DFT results

Task: estimate the r2SCAN meta-GGA result for CsCl-type RuTi (under 4 GPa).
Answer: volume 14 Å³/atom
Experiment gives RuTi (Pm-3m) at ambient pressure a volume of 14.47 Å³/atom (diffraction).

Q: What does r2SCAN+rVV10 give for demicheleite-(Br) (BiSBr) [Pnma] (+2.4% uniaxial strain along [010])?
A: The volume is 28 Å³/atom.
In experiments on unstrained BiSBr (Pnma), the volume is 26.00 Å³/atom (diffraction).

Task: estimate the DFT-LDA result for Ga₂In₃Sb₅ [No. 160].
Answer: volume 31 Å³/atom

Q: What does DFT (PBE) give for O₄TaV [No. 65] ((100)-plane biaxial strain: +1%)?
A: The volume is 11 Å³/atom.

Q: What does DFT (PBE) give for Pb2NbZrO6 [Fm-3m] (+1% uniaxial strain along [110])?
A: The volume is 14 Å³/atom.

Q: What does GFN1-xTB (tight binding) give for CuAu-ordered GaInP₂ [No. 115] ((001)-plane biaxial strain: +1.6%)?
A: The volume is 24 Å³/atom.

Q: What does rigid-ion Morse (force field) give for MgO₆Zn₅ [No. 115]?
A: The volume is 12 Å³/atom.

Task: estimate the DFT-LDA result for CoNi₂RuSi₈ [No. 10] ((001)-plane biaxial strain: -3%).
Answer: volume 13 Å³/atom

Task: estimate the DFT (PBE) result for C₂HfSi [No. 186].
Answer: volume 13 Å³/atom

Q: What does PET-OMat-S (machine-learned potential) give for CrFeGe [No. 194]?
A: The volume is 13 Å³/atom.

Task: estimate the MACE-MPA-0 (machine-learned potential) result for C₅CrTi₄ [No. 166].
Answer: volume 10 Å³/atom

Q: What does DFT (PBE) give for Cu₃SbSe₄ [No. 160] (under 4.5 GPa)?
A: The volume is 22 Å³/atom.
Experiment gives Cu3SbSe4 (I-42m) at ambient pressure a volume of 22.59 Å³/atom (diffraction).

Q: What does r2SCAN meta-GGA give for Hf₃S₄Si₄Zr [No. 107]?
A: The volume is 17 Å³/atom.

Q: What does DFT (PBE) give for AlGaIn₂O₆ [No. 187] ((0001)-plane biaxial strain: +1%)?
A: The volume is 12 Å³/atom.

Task: estimate the PBEsol+D3(BJ) result for BrClCs₂ [No. 123] ((001)-plane biaxial strain: +1.5%).
Answer: volume 35 Å³/atom

Task: estimate the DFT (PBE) result for K₂NbO₆Sb [No. 225].
Answer: volume 13 Å³/atom